First-principles data

Q: What does MACE-MPA-0 (machine-learned potential) give for rhombohedral TlDySeTe (R3m)?
A: The lowest optical phonon at the zone centre (negative if imaginary) is 37.87 cm⁻¹.

Q: What does PET-OMat-S+D3(BJ) (machine-learned potential) give for rhombohedral In2SeS (R3m)?
A: The lowest optical phonon at the zone centre (negative if imaginary) is 42.29 cm⁻¹.

Q: What does PBE+U give for monoclinic VCs3Ge2O7 (C2/c)?
A: The formation energy is -2.19 eV per atom.

Q: What does EAM (force field) give for fluorite-type Al2Cu (Fm-3m)?
A: The volume is 17.0 Å³ per atom.
When Al2Cu (I4/mcm) is measured, the volume is 14.96 Å³/atom (diffraction).

Q: What does GW (G0W0 from PBE) give for BN (P63/mmc) (started as NiAs type)?
A: The calculated band gap is 2.02 eV.
Measurements on BN (hexagonal, P63/mmc) find a band gap of 6.4 eV (approximate).

Task: estimate the RPBE result for rhombohedral Co3SeSn2O (R3m) (remark: doubtful: it includes the strain energy of another functional's geometry).
Answer: formation energy -0.20 eV per atom

Task: estimate the rVV10 result for monoclinic FeCl2 (C2/m) (remark: not the ground state).
Answer: density 3.296 g/cm³, mean distance to the nearest neighbour 2.477 Å, lattice constant a 6.316 Å, lattice constant b 3.510 Å, lattice constant c 6.144 Å and β of the conventional cell 110.3 °
Experiment gives FeCl2 (hexagonal, R-3m) a density of 3.16 g/cm³ (298 K).

Task: estimate the vdW-DF-cx result for trigonal Au3CsO2 (P-3m1) ((10-10) biaxial strain, ε = -1.5%) (remark: doubtful: it relaxed to a cell whose proportions differ from the given one's by over 8%).
Answer: mean electron effective mass 0.65 electron masses

Q: What does PET-OMat-S+D3(BJ) (machine-learned potential) give for AlSb?
A: The volume is 29.1 Å³ per atom.
Experiment gives it a volume of 28.86 Å³/atom (diffraction).

Task: estimate the DFT-PBEsol result for HfTiVN3 (P-3m1).
Answer: density of states within about 0.4 eV of the Fermi level 0.534 states/eV per atom

Task: estimate the DFT-PBE result for monoclinic TiHfZn2O6 (C2/m).
Answer: mean distance from the Hf site to its 6 nearest neighbours 2.095 Å

Q: What does DFT-PBE give for orthorhombic Se (Pmma)?
A: The volume is 25.2 Å³ per atom.
As measured, Se (P21/c) has a volume of 28.47 Å³/atom (173 K, diffraction).